Simulation summary

Crystal & Symmetry & Case & Method & Result & measured \\
\hline
KSrP & Pnma & - & r²SCAN & lattice thermal conductivity along the most conductive direction at 300 K (BTE, r2SCAN) 2.12 W/(m·K) & - \\
B$_4$Mo$_2$Ti$_3$W & Amm2, #38 & - & r²SCAN & mass density 8.22 g/cm^3; energy above the lowest-energy combination of other phases 8 meV/atom; E$_{coh}$ per atom 6.51 eV per atom; DOS at the Fermi level 0.26 per eV per atom & - \\
Ca$_3$Li$_4$N$_6$Si$_2$ & C2/m, #12 & - & r²SCAN & lattice thermal conductivity along the most conductive direction at 300 K (BTE, r2SCAN) 5.04 W/(m·K) & - \\
CFC-12 & Fdd2, #43 & (351)-oriented surface & r2SCAN+rVV10 & surface energy γ 0.10 J m⁻² & - \\
chalcopyrite cadmium germanium arsenide & - & temperature: 300 & r²SCAN & κ$_{ph}$ ∥ c (300 K, BTE, r2SCAN) 7.37 W/(m·K) & thermal conductivity = 8.32 W/(m K) (300 K) \\
AgAl$_2$CuS$_4$ & I$\bar{4}$2m, #121 & - & HSE06 & calculated minimum direct band gap 2.62 eV & - \\
O$_6$SrTeZr & P312, #149 & - & Boltzmann equation in r2SCAN & fractional contribution of intermode tunnelling to κ$_{ph}$ at T = 300 K from the phonon Boltzmann equation in r2SCAN 2.96 %; κ$_L$ anisotropy (max/min) at 300 K from the r²SCAN phonon BTE 1.76; κ$_{lat}$ along the lowest-conductivity axis (T = 300 K, BTE, r²SCAN) 3.43 W/(m·K); mean phonon Γ/ω (r2SCAN, 300 K) 1.5 %; r2SCAN direction-averaged lattice thermal conductivity κ$_L$ at 300 K 5.18 W/(m·K) & - \\
Cl$_4$MnZn & P2$_1$/c, #14 & double counting: following, bands: r2scan, kelvin: 600, wavelength: 633 & r2SCAN+DMFT at 600 K with no U on the anions, paramagnetic, at long wavelengths & n(ω→0) from DMFT 1.81 & - \\